At the HSE level, LiYO2 (space group R-3m, rhombohedral) shows a calculated Eg^dir of 6.61 eV and a crystal density of 4.37 g/cm^3. Measurements on LiYO2 (phase not stated) find a density of 4.12 g/cm³.

At the r²SCAN level, Ba2SrNb2O8 (space group C2/m, monoclinic) shows a magnetic moment per atom of 0.0 μB per atom.

At the GGA-PBE level, AlCr(BO3)2 (space group R-3) shows a mean atomic volume of 9 Å³ per atom.

According to r²SCAN, Pr2Al5Si (space group Amm2, orthorhombic) has a mean atomic volume of 21 Å³ per atom.

According to r²SCAN, RbCuThS3 (space group Cmcm, orthorhombic) has a formation energy per atom of -1.7 eV atom⁻¹.

At the r²SCAN+U level, trirutile-type NiTa2O6 shows a formation energy per atom of -2.8 eV atom⁻¹.

According to r²SCANh, LiBr (space group F-43m, cubic) has a magnetic moment per atom of 0.0 μB per atom.

According to r²SCAN, Be5In2S8 (space group P2/m, monoclinic) has a mean atomic volume of 18 Å³ per atom.

According to r²SCAN+rVV10, HfS2 (space group P63mc, hexagonal) has an exfoliation energy of 16.8 meV/Å².

At the r²SCAN+rVV10 level, NaH4BO4 (space group I41/a, tetragonal) shows a formation energy per atom of -1.6 eV atom⁻¹. In the lab, NaH4BO4 (P-1) shows a formation enthalpy of -378 kcal/mol (298 K).

According to r²SCAN, Tl4WO5 (space group I-4, tetragonal) has a magnetic moment per atom of 0.0 μB per atom.

According to r²SCAN, rhombohedral Th2Fe7 (space group R-3m) has a crystal density of 9.86 g/cm^3, an energy relative to competing phases of 35 meV/atom, a cohesive energy per atom of 4.91 eV atom⁻¹ and a N(EF) of 0.76 per eV per atom.

At the r²SCANh level, MgIn2Te4 (space group I-4, tetragonal) shows a calculated bandgap energy of 2.2 eV.

According to r²SCAN, CrSeS (space group C2/m) has a magnetic moment per atom of 0.0 μB per atom.

According to r²SCAN+rVV10, Cs2S3 (space group Cmc21, orthorhombic) has a crystal density of 3.60 g/cm^3, an energy relative to competing phases of -38 meV/atom and a cohesive energy per atom of 3.18 eV atom⁻¹. Measurements on it find a density of 3.47 g/cm³.

At the HSEsol level, Li4Sr3Ge2N6 (space group C2/m, monoclinic) shows a mean atomic volume of 13 Å³ per atom. Measurements on it find a volume of 12.94 Å³/atom (diffraction).